When YFe7Co3 (R-3c, #167) is calculated with DFT-PBE, the volume is 13.6 Å³/atom.
We ran MACE-MPA-0 (machine-learned potential) on Mg2Cu2SiGeO8 (Imm2) (+2.4% biaxial strain in the (100) plane) and found that its volume is 10.6 Å³/atom.
When PtS2 (P-3m1) (-0.8% uniaxial strain along [1-100]) is calculated with GFN1-xTB (tight binding), the volume is 16.5 Å³/atom. In the lab, unstrained PtS2 (P-3m1) shows a volume of 18.26 Å³/atom (diffraction).
When Al2GaAs3 (I-4m2, #119) (+1% (110) biaxial strain) is calculated with GFN1-xTB (tight binding), the volume is 22.6 Å³/atom.
When CuIn2 (C2/m, #12) is calculated with DFT-PBEsol, the volume is 19.9 Å³/atom.
We ran DFT-PBEsol on In2NP (P-4m2, #115) and found that its volume is 20.0 Å³/atom.
We ran MACE-MPA-0 (machine-learned potential) on CaGe2 (I4/mmm, #139) and found that its volume is 22.4 Å³/atom.
When ordered Mo0.5W0.5SSe (P-6m2, #187) is calculated with PBE+D3(BJ), the volume is 18.5 Å³/atom.
We ran DFT (r2SCAN) on ordered Sn0.5Si0.5O2 (C2, #5) and found that its volume is 17.9 Å³/atom.
We ran DFT-PBEsol on B3 ZrC and found that its volume is 16.0 Å³/atom. Measurements on ZrC (Fm-3m) find a volume of 12.98 Å³/atom (298 K, diffraction).
When ScB7N8 (Imm2, #44) is calculated with rev-vdW-DF2, the volume is 9.6 Å³/atom.
When paraelectric LiNbO3 (under an applied pressure of 6 GPa) is calculated with DFT-PBEsol, the volume is 10.2 Å³/atom. Measurements on LiNbO3 (R-3c) at ambient pressure find a volume of 10.29 Å³/atom (diffraction).
When ordered Zn0.5Cd0.5Te (P-4m2, #115) is calculated with SevenNet-l3i5 (machine-learned potential), the volume is 32.9 Å³/atom.
We ran DFT-PBE on Ti2S2Te (I4_1md, #109) and found that its volume is 22.8 Å³/atom.
When MgNiFe4O8 (R3m) is calculated with DFT-PBE, the volume is 10.7 Å³/atom.
When L10 PtNi (P4/mmm, #123) (under an applied pressure of 16 GPa) is calculated with DFT-PBEsol, the volume is 12.1 Å³/atom.
We ran DFT-PBEsol on cubic CaZrO3 (Pm-3m) (at 2.5 GPa) and found that its volume is 13.6 Å³/atom. Experiment gives CaZrO3 (Pm-3m) at ambient pressure a volume of 12.99 Å³/atom (diffraction).
When ordered Sn0.5Ge0.5O2 (Pmn2_1, #31) (uniaxially strained by +1% along [100]) is calculated with DFT-PBEsol, the volume is 10.8 Å³/atom.
We ran PBEsol+D3(BJ) on PbGe7 (Pmm2, #25) and found that its volume is 24.5 Å³/atom.
We ran DFT-PBE on Ti5NbC3N3 (P3m1, #156) and found that its volume is 10.1 Å³/atom.
We ran rev-vdW-DF2 on TiSiP2I2 (Pm, #6) (under an applied pressure of 0.5 GPa) and found that its volume is 24.9 Å³/atom.
We ran PET-OMat-S (machine-learned potential) on Nb4WCN4 (R3m, #160) and found that its volume is 11.0 Å³/atom.
We ran rev-vdW-DF2 on HfZrCN (P2/m, #10) (uniaxially strained by -1.5% along [001]) and found that its volume is 12.2 Å³/atom.
When TiTaCr2N4 (P2/m, #10) (under an applied pressure of 2.5 GPa) is calculated with DFT-PBEsol, the volume is 9.1 Å³/atom.